Calculated properties

| compound | symmetry | system | method | remark | result | measured |
|---|---|---|---|---|---|---|
| Al5Ni2 | P63/mmc | neutral C at an interstitial site, Al-rich case, periodic cell with 28 atoms | LDA | doubtful: it includes the strain energy of another functional's geometry | defect formation energy 1.7 eV | - |
| AlPt3(1 0 1) surface | I4/mcm | film thickness 6.7 Å | PBEsol | - | average nearest-neighbour interatomic distance 2.637 Å; distance between the top and bottom atomic planes of the slab 4.589 Å; min. internuclear distance 2.602 Å | - |
| Ni6Co | C2/m | - | PBEsol | - | ΔEf 0.0 eV atom⁻¹ | - |
| LaB4C2 | P4/mmm | - | LDA | - | lattice parameter along the a axis 4.143 Å; lattice constant c 3.714 Å; ρ_calc 5.370 g/cc; average nearest-neighbour interatomic distance 1.753 Å; average distance from La to its 24 nearest neighbors 2.937 Å | - |
| SnSiGe4C6 | Cm | - | r2SCAN | - | average distance from Si to its 4 nearest neighbors 1.939 Å; average distance from Ge to its 4 nearest neighbors 1.993 Å | - |
| rock salt SnSe(0 0 1) surface | Fm-3m | film thickness 6.0 Å | HSE06 | - | ionization potential 4.6 eV | SnSe (orthorhombic (GeS-type, Pnma)): ionisation energy 4.92 eV ((100) face, XPS secondary cut-off) |
| BiSbSeTe2 | R3m | - | optB88-vdW | - | ΔEf -0.2 eV atom⁻¹ | - |
| In5GaTe4Se2 | - | sheet | PET-OMat-S (machine-learned potential) | - | alloy formation energy referenced to the corresponding In5GaSe6 and In5GaTe6 sheets 2.145 meV/atom | - |